Simulation summary

At the EV93 level, a BaMnP$_{2}$Se$_{8}$(10-10) slab in P-3 (15.8 Å thick film) shows a total magnetic moment per atom of 0.25 μB/atom.

At the r2SCAN+rVV10 level, the Sb$_\text{Te}$ defect (site 3 of 3) in ZrMoSeTe$_{3}$ in P3m1 (site fraction 1/12) shows a unit-cell parameter a of 3.629 Å, a c-axis length of 14.05 Å, an avg. dopant–NN distance (3 neighbors) of 3.072 Å and a change in average atomic volume of -1.081 %.

According to r2SCAN+rVV10, a CoPTe(010) slab in P2$_{1}$/c (14.4 Å thick film) has an electron affinity (EA) of 4.83 eV.

At the WC level, the Se$_\text{Sb}$ defect in LaYSbBi in R3m (site fraction 1/7) shows a DOS near E$_{F}$ (about ±0.4 eV) of 0.188 states/eV per atom.

At the DFT (PBEsol) level, Co$_{2}$Ni$_{2}$InSb in P-6m2 (remark: not the ground state) shows an elastic stiffness constant C$_{13}$ of 87.63 GPa, an elastic stiffness constant C$_{33}$ of 318.5 GPa, an elastic stiffness constant C$_{44}$ of 35.41 GPa, a largest local magnetic moment (spin contribution) of 1.096 Bohr magnetons, a Hill-averaged Poisson ratio of 0.365 and a v$_{L}$ (polycrystal) of 4.806 km s⁻¹.

According to DFT (PBEsol), HfAlC$_{2}$ in P4/mmm has a volume per atom of 11.3 Å^3/atom.

According to HSE06 hybrid DFT, a Hf$_{2}$Si(10-10) slab in P-62m (6.3 Å thick film) has a vacuum work function of 3.97 eV.

According to r2SCAN+rVV10, a Sc$_{2}$Ni$_{3}$Zn(10-10) slab in P6$_{3}$/mmc (8.6 Å thick film) has a DOS near E$_{F}$ (about ±0.2 eV) of 0.774 states/eV per atom.

At the HSE06 hybrid DFT level, CuInSn in R-3m shows a DOS near E$_{F}$ (about ±0.4 eV) of 0.325 states/eV per atom.

In experiments on Li2ZnSi (P-3m1), the volume is 16.06 Å³/atom (diffraction). At the SevenNet-l3i5 (machine-learned potential) level, Li$_{2}$ZnSi in F-43m shows a volume per atom of 13.9 Å^3/atom.

At the HSE06 hybrid DFT level, Pd$_{2}$AsTe in P-6m2 shows a calculated band-gap energy of 0.00 eV.

According to r2SCAN meta-GGA, In4GaP4Sb in Imm2 has a volume per atom of 26.3 Å^3/atom.

At the DFT-LDA level, a (110) film of Mg2Rh (about 11 Å thick) shows a DOS near E$_{F}$ (about ±0.2 eV) of 0.462 states/eV per atom.

According to r2SCAN meta-GGA, the neutral Vac$_\text{Ta}$ defect (next to 7 Ta and 7 W) in Ta$_{7}$W$_{5}$ in Cmmm (24-atom host supercell) has a maximum change in position of a host atom of 0.062 Å.

According to SevenNet-0 (machine-learned potential), Co$_{3}$ZnGa$_{2}$ in P4/mmm has an elastic stiffness constant C$_{44}$ of 102.2 GPa, a Hill-averaged Poisson ratio of 0.357, a v$_{L}$ (polycrystal) of 5.351 km s⁻¹, a S-wave velocity of the polycrystalline material of 2.525 km s⁻¹ and a Debye temperature from elastic constants of 370.3 K.

At the HSE06 hybrid DFT level, Pb substituting for Ta in TaNbW4 in P-3m1 (1 in 6) shows a DOS near E$_{F}$ (about ±0.4 eV) of 0.393 states/eV per atom.

At the DFT (PBEsol) level, a wolframite-type ZnMoO$_{4}$(001) slab (4.9 Å thick film) shows an electron affinity (EA) of 4.60 eV.

At the HSE06 hybrid DFT level, NbW$_{4}$Mo in Cmm2 (remark: doubtful: it includes the strain energy of another functional's geometry) shows a formation energy per atom of -0.04 eV/atom.

According to r2SCAN meta-GGA, a half-Heusler LuPtSb(110) slab in F-43m (11.4 Å thick film) (remark: doubtful: it includes the strain energy of another functional's geometry) has a surface energy γ of 1.30 J m-2.

According to PBEsol+DMFT, YCo$_{4}$Ga$_{8}$ in I4/mmm has a maximum long-time d-shell magnetic moment in the paramagnetic phase of 0.216 Bohr magnetons and a largest instantaneous d-electron local moment of 1.402 Bohr magnetons.

According to PBEsol+DMFT, La$_{3}$RhAg$_{2}$In$_{3}$ in P31m has a maximum long-time d-shell magnetic moment in the paramagnetic phase of 0.051 Bohr magnetons and a largest instantaneous d-electron local moment of 1.190 Bohr magnetons.

According to r2SCAN+D3(BJ)-ATM, the Mg$_\text{Zn}$ defect (site 3 of 3) in Sr$_{5}$Zn$_{6}$ in C2/m (site fraction 1/18) has an energy of substitution of 0.60 eV.

At the DFT (PBEsol) level, HfNb$_{5}$C$_{4}$ in C2/m shows a formation energy per atom of -0.63 eV/atom.

According to HSEsol, Te substituting for S in Cu3AlS4 in I-42m (1 in 16) has a DOS near E$_{F}$ (about ±0.4 eV) of 0.467 states/eV per atom.

At the r2SCAN meta-GGA level, a Ca$_{3}$PdIn$_{3}$Sn$_{2}$(10-10) slab in P-62m (19.6 Å thick film) shows a surface energy γ of 0.80 J m-2.

According to rev-vdW-DF2, W2SnS4Se2 in Cm has a calculated direct gap E$_{g}$,dir of 0.398 eV.

According to HSE06+D3, a freestanding sheet of CuGeO$_{3}$ in C2/m (2 monolayers) (remark: not the ground state) has a total magnetic moment per atom of 0.20 μB/atom.

According to r2SCAN meta-GGA, a neutral P vacancy (site 1 of 3) in La2Ir3NiP4 in P-4m2 (40-atom cell, from the pure elements) has a formation energy of 2.15 eV.

At the MACE-MPA-0 (machine-learned potential) level, a TiHf$_{2}$NbO$_{8}$(100) slab in Cmmm (10.1 Å thick film) shows a surface energy γ of 0.82 J m-2.

At the PET-OMAD-S (machine-learned potential) level, SrAu$_{2}$AgGe in Imm2 shows a formation energy per atom of -0.43 eV/atom.

At the DFT (PBEsol) level, the neutral Al$_\text{Ca}$ defect (20-fold site) in Ca$_{3}$Pt$_{7}$Al$_{2}$ in C2/m (36-atom host supercell) shows a DOS near E$_{F}$ (about ±0.4 eV) of 0.405 states/eV per atom.

At the HSE06 hybrid DFT level, the (100) surface of In3GaAlSb5 in Imm2 (6.8 Å film) shows a surface energy γ of 0.50 J m-2.